## rock salt cesium fluoride in Fm3̄m
HSEsol results
ε_s: 9.2
experiment: static permittivity = 8.108 (300 K)

## tetragonal zirconia
r2SCAN0 results
ε_s: 42.4
experiment: static permittivity = 26 (tetragonal, ceramic, 298 K, at 100 kHz)

## inverse spinel cobalt gallate in Imma
r2SCAN, with HSE06's ε∞ results
ε_s: 10.4
experiment: CoGa2O4 (spinel, Fd-3m): static permittivity = 9.2

## MgTe₂O₅ in Pbcn
B3LYP results
ε_s: 14.0
experiment: static permittivity = 10.5 (ceramic, at 5.3 GHz)

## rhombohedral potassium iodate
BLYP results
ε_s: 8.4
experiment: KIO3 (P1): static permittivity = 10 (293 K, at 100 kHz)

## orthorhombic cesium lead bromide in Pnma
r2SCAN0 results
ε_s: 25.4
experiment: static permittivity = 20.5 (MHz dielectric measurement)

## ZnTa2O6 in P42/mnm
DFT-HSE06 results
ε_s: 38.7
experiment: ZnTa2O6 (Pbcn): static permittivity = 38 (ceramic, 298 K)

## double perovskite Ba2MgWO6 in Fm-3m
B3LYP results
ε_s: 24.9
experiment: static permittivity = 19 (complex perovskite, at microwave frequency)

## orthorhombic copper germanate in Pmma
revPBE results
remark: it relaxed far from the starting structure
ε_s: 5.6

## delafossite copper aluminum oxide in R3̄m
DFT-PBEsol results
ε_s: 9.7
experiment: static permittivity = 9.3 (single crystal, in the basal plane, infrared reflectance and fringe fit)

## beryllonite (sodium beryllium phosphate) in P2₁/c
DFT-r2SCAN results
ε_s: 6.4

## BaGa₂Ge₂O₈ in P2₁/c
RPBE results
ε_s: 8.6
experiment: static permittivity = 7 (P21/a, ceramic, at ~13 GHz, 98% dense)

## K₂Mo₃O₁₀ (potassium trimolybdate) in C2/c
revPBE+D3 results
ε_s: 8.8
experiment: static permittivity = 5.6 (ceramic, microwave frequency, sintered at 520 °C)

## rutile zinc fluoride
PBE0 results
ε_s: 7.7

## normal spinel magnesium aluminate
r2SCAN+D4 results
ε_s: 7.8
experiment: static permittivity = 8.4 (spinel, single crystal, 100 Hz to 100 kHz)

## FeBr2 in P-3m1
PBEsol+U results
remark: on the crystal relaxed again in that, with a U of 3.5 eV on Fe
ε_s: 6.9

## Ca2Mg5Si8O22(OH)2 in C2/m
B3LYP results
ε_s: 6.7
experiment: static permittivity = 7.6 (tremolite)

## 3C-SiC in F-43m
BLYP results
ε_s: 10.2
experiment: static permittivity = 9.72 (zincblende, low frequency)

## PbF₂ (lead fluoride) in Fm3̄m
HSEsol results
ε_s: 33.5
experiment: static permittivity = 29.3 (cubic, temperature doubtful, printed as about 20 K)

## CaV₂O₆ (calcium metavanadate) in C2/m
BLYP results
remark: it relaxed far from the starting structure
ε_s: 12.0
experiment: static permittivity = 10.2 (monoclinic, ceramic, microwave frequency, 95.5% dense)

## EuWO₄ (europium(II) tungstate) in I4₁/a
PBE0 results
ε_s: 9.5
experiment: static permittivity = 7.3 (scheelite type, at 450 kHz)

## LiBa4Ta3O12 in P63mc
r2SCAN+D3 results
ε_s: 34.2
experiment: LiBa4Ta3O12 (8H): static permittivity = 28 (polycrystal, 298 K)

## CaTe2O5 in P21/c
HSE06+D3 results
ε_s: 12.2
experiment: CaTe2O5 (phase not stated): static permittivity = 19.3 (ceramic, at 10 GHz)

## BN (boron nitride) in F4̄3m
BLYP results
ε_s: 7.0
experiment: static permittivity = 7 (cubic)

## B1 potassium iodide
r2SCAN+rVV10 results
ε_s: 4.7
experiment: static permittivity = 5.1 (cubic)

## chalcopyrite zinc germanium phosphide
HSE06+D3 results
ε_s: 11.0
experiment: static permittivity = 11.48 (chalcopyrite)

## chalcopyrite-type zinc silicon phosphide
DFT-HSE06 results
ε_s: 10.6
experiment: static permittivity = 11.2

## trigonal selenium in P3₂21
r2SCAN+D4 results
ε_s: 10.7
experiment: static permittivity = 8.5 (hexagonal (grey, metallic), at 3.3 cm wavelength)

## NdAlO3 in R-3c
HSEsol results
ε_s: 22.2
experiment: static permittivity = 22.5 (approximate)

## α-bismuth tantalate
DFT-r2SCAN results
ε_s: 52.2
experiment: BiTaO4 (phase not stated): static permittivity = 43.5 (ceramic, at microwave frequency)

## scheelite-type calcium molybdate in I4₁/a
DFT-PBE results
ε_s: 12.3
experiment: static permittivity = 10.79 (scheelite, tetragonal, ceramic, microwave dielectric measurement)

## m-lanthanum niobate
DFT-HSE06 results
ε_s: 16.1
experiment: static permittivity = 20 (ceramic, at microwave frequency)